Computed values

* O4 Sc1 Ta1 [P-4m2], pressurized to 5 GPa: LDA hole mass (harmonic mean over directions) 1.131 m_e
* ordered Al2P0.5Sb0.5Bi [P3m1]: SevenNet-0 (machine-learned potential) lowest optical phonon at the zone centre (negative if imaginary) 34.13 cm⁻¹
* Hf3 Nb1 O8 [Pm-3m], -3% (001) biaxial strain: r²SCAN (remark: doubtful: the average over energy may be far from the value at the Fermi level itself, and can even change the other way) density of states within about 0.4 eV of the Fermi level 0.317 states/eV per atom
* Bi2 Sn1 Te4, free-standing 2D crystal: PBEsol (remark: without LO-TO splitting) highest zone-center phonon 146 cm-1
* ReO3-type AlF3: PBE electron effective mass 0.54 m_e
* CaCu5-type YCo5, -1.5% (0001) biaxial strain: vdW-DF-C09 magnetic moment 1.1 μB/atom [observed: unstrained YCo5 (P6/mmm): saturation moment per atom = 1.333 μB (4 K, saturation magnetisation)]
* Ga1 In2 S2 Se2 [P3m1], pressurized to 2 GPa: r2SCAN+D3(BJ) change in volume -4.505 %
* SnGeO2 [Cmc21]: rev-vdW-DF2 calculated band gap 1.5 eV
* Mg1 O3 Si1 [R32], [1-100] axis strained uniaxially by -1.2%: MACE-MPA-0+D3(BJ) (machine-learned potential) volume 9 Å³/atom [observed: unstrained Mg1 O3 Si1 (Pbca): volume = 10.40 Å³/atom (diffraction)]
* Ge1 O2 [C2221], +2% (001) biaxial strain: PET-MAD-S 1.6 (machine-learned potential) volume 17 Å³/atom [observed: unstrained Ge1 O2 (P42/mnm): volume = 9.21 Å³/atom (diffraction)]
* ordered Sn0.5Ge0.5Se2 [Cmmm]: PBE calculated band gap 0.0 eV
* C5 Cr1 Ta3 V1 [R3m]: r²SCAN magnetic moment 0.2 μB/atom
* HfZrTi2O8 [P422]: LDA (remark: doubtful: it includes the strain energy of another functional's geometry) formation energy -3.6 eV/atom
* TiSe2, sheet: PBE work function 5.3 eV
* Cr2 K1 O5 Rb3 [C2/c]: PBE+U formation energy -1.8 eV/atom
* Cr1 O3 V1 [R3c], +1.5% [1-100]/[11-20] shear strain: r²SCAN density of states within about 0.2 eV of the Fermi level 0.276 states/eV per atom, spin polarisation near the Fermi level -100 %, largest spin moment on one atom 2.281 μB
* Cd1 Cs1 N2 Y1 [P-4m2]: LDA volume 23 Å³/atom
* rhombohedral BaTiO3 [R3m], +1.2% (0001) biaxial strain: PBE electron effective mass 2.41 m_e [observed: BaTiO3 (P4mm): electron mass = 6.5 m_e (n-type)]
* Al3 O6 Sc1 [Cm], -0.5% (100) biaxial strain: rigid-ion Morse (force field) volume 10 Å³/atom
* Ni2Ga2Sn [P-4c2]: PBE lattice constant a 5.803 Å, lattice constant c 9.600 Å
* Fe1 Mn1 Ti1 V1 [P4mm], pressurized to 10 GPa: LDA (remark: doubtful: the average over energy may be far from the value at the Fermi level itself, and can even change the other way) density of states within about 0.2 eV of the Fermi level 0.299 states/eV per atom
* double perovskite Ba2ScTaO6: HSEsol calculated smallest direct gap 4.567 eV [observed: band gap = 4.66 eV (powder, diffuse reflectance)]
* GeSb2Se4 [I-4m2], at 1 GPa: HSE03 (remark: doubtful: the step to a band edge, which was taken from another method's bands, may not hold here) calculated band gap 0.0 eV
* SnGeSe2, sheet, +3.6% biaxial strain in its plane: HSEsol calculated smallest direct gap 1.826 eV
* C1 Hg1 Ni3 [Pm-3m]: MACE-MPA-0 (machine-learned potential) formation energy 0.1 eV/atom
* K1 La1 O6 Sn2 [P4/mmm], +2% (110) biaxial strain: HSE03 calculated smallest direct gap 2.579 eV
* Al1 Ni2 Ti1 [Fm-3m]: BLYP volume 13 Å³/atom
* Pt2Pd2SiGe3 [Pm]: PBE formation energy -0.5 eV/atom
* Cd1 S2 Sn1 [P4mm]: rev-vdW-DF2 (remark: without LO-TO splitting) highest zone-center phonon 284 cm-1
* Ce3 O8 Zr1 [C2/c]: PBEsol (remark: doubtful) electron effective mass 7.30 m_e
* rock-salt ScN [Fm-3m], +1% uniaxial strain along [001]: RPBE energy relative to the unstrained cell 0.997 meV/atom, uniaxial stress, positive in tension 2.801 GPa
* Br6 Fe1 Ru1, free-standing 2D crystal, +1.6% in-plane biaxial strain: PBEsol (remark: doubtful) density of states within about 0.2 eV of the Fermi level 1.208 states/eV per atom, spin polarisation near the Fermi level 25.12 %, largest spin moment on one atom 3.573 μB, energy relative to the unstrained cell 1.582 meV/atom, mean in-plane stress, positive in tension 0.455 N/m